DFT results

r²SCAN gives Ti2Ta3C5 [No. 12] (+0.75% uniaxial strain along [010]) a largest Ta–ligand distance in the first coordination shell of 2.238 Å and a mean strain normal to the load axis of -0.113 %.

GGA-PBEsol gives ordered MnTe0.5Se0.5 [No. 187] (at 3 GPa) an average volume per atom of 23.9 Å³ per atom.

LDA gives NiFeB2 [No. 38] (+0.5% biaxial strain in the (001) plane) a calculated bandgap of 0.00 eV.

WC gives a two-dimensional crystal of ordered MnSe0.75Te0.25 a density of states within about 0.2 eV of the Fermi energy of 0.451 states/eV per atom, a near-EF spin polarization of 44.02 % and a highest spin moment of any atom of 1.551 Bohr magnetons.

HSE06@PBE gives ordered In0.25Ga0.75Se [No. 156] a calculated bandgap of 1.23 eV.

GGA-PBE predicts that L12 Pd3Au [Pm-3m] has a density of 13.46 g/cm³, a ⟨dNN⟩ of 2.824 Å, an a of 3.993 Å and a mean bond length between the Au site and its 12 nearest neighbours of 2.824 Å.

PET-OMAD-S (machine-learned potential) predicts that ordered Mg0.25Zn0.75O [No. 38] (+2% uniaxial strain along [100], other dimensions held) has a strain energy of 3.414 meV/atom and a uniaxial tensile stress (negative in compression) of 4.386 GPa.

MACE-MPA-0 (machine-learned potential) gives Al2PtCo [No. 156] an incompressibility of 150 GPa.

PET-OMat-S (machine-learned potential) predicts that NbLi3S4 [No. 215] (on the lattice of Li3CrS4) has an arithmetic mean of the Voigt and Reuss shear moduli of 13.70 GPa, a Young's modulus (Voigt–Reuss–Hill average) of 32.06 GPa, a C11 of 43.08 GPa, a C12 of 2.74 GPa, a C44 of 10.53 GPa and a polycrystalline Poisson's ratio ν (Hill average) of 0.170.

HSE06@PBE predicts that SiC [P3m1] has a calculated bandgap of 2.69 eV. When SiC (phase not stated) is measured, the band gap is 3.25 eV.

HSE gives HgZnSSe [P3m1] (+1.6% biaxial strain in the (0001) plane, other dimensions held) a calculated bandgap of 0.78 eV.

r²SCAN gives ordered Ge0.9Si0.1 [No. 119] a conduction-band effective mass of 0.13 mₑ.

HSE06@PBE gives germania [No. 141] a calculated Eg (direct) of 4.778 eV. As measured, GeO2 (rutile, P42/mnm) has a band gap of 4.68 eV (10 K, optical absorption).

mBJ gives AlScLu2O6 [No. 87] (at 16 GPa) a conduction-band effective mass of 0.89 mₑ.

MACE-MPA-0 (machine-learned potential) predicts that ordered YAl0.5Ga0.5O3 [No. 146] has a C44 of 80.30 GPa, a polycrystalline Poisson's ratio ν (Hill average) of 0.237, a vL (polycrystal) of 6.322 km/s, an isotropic aggregate VS of 3.713 km/s and a θD from elastic constants of 551.0 K.

GGA-PBEsol gives Ge3N4 [P31c] (+2% biaxial strain in the (10-10) plane, other dimensions held) (remark: doubtful) a directional harmonic mean hole mass ⟨1/mh*⟩⁻¹ of 1.400 mₑ.

GW (G₀W₀@PBE) gives ordered Rb0.5Na0.5HO [No. 6] (-3% uniaxial strain along [001]) a calculated bandgap of 5.27 eV.

r²SCAN predicts that Ti5CN4 [I4/m] has an a of 6.739 Å, a cell parameter along the c axis of 4.250 Å, a density of 5.290 g/cm³, a ⟨dNN⟩ of 2.108 Å, a minimum first-shell coordination distance d_min of Ti of 2.102 Å and a largest Ti–ligand distance in the first coordination shell of 2.163 Å.

PET-OMat-S (machine-learned potential) gives α-NaFeO2-type SrHfN2 [R-3m] a C44 of 97.09 GPa, a polycrystalline Poisson's ratio ν (Hill average) of 0.207, a vL (polycrystal) of 5.936 km/s, an isotropic aggregate VS of 3.609 km/s and a θD from elastic constants of 487.5 K.

AM05 gives CdAu3 [No. 221] (at 6 GPa) a density of states within about 0.2 eV of the Fermi energy of 0.301 states/eV per atom.

GGA-PBE gives BiCuOTe [No. 129] (+0.5% biaxial strain in the (001) plane) a density of states within about 0.2 eV of the Fermi energy of 0.092 states/eV per atom, a strain energy of 0.290 meV/atom and an avg. in-plane stress (+ = tension) of 0.570 GPa.

GGA-PBEsol gives Ga4In4ScY3N12 [No. 156] a density of 7.117 g/cm³, a ⟨dNN⟩ of 2.227 Å, an a of 6.507 Å, a cell parameter along the c axis of 7.750 Å and a mean bond length between the Ga site and its 6 nearest neighbours of 2.208 Å.

GGA-PBE gives cubic BTO a ΔE (vs. Amm2 phase) of 12.08 meV/atom.

GFN1-xTB (tight binding) gives TiVC2 [R-3m] (+3.38% shear strain between [1-100] and [0001]) a strain energy of 4.121 meV/atom and a shear stress of 4.377 GPa.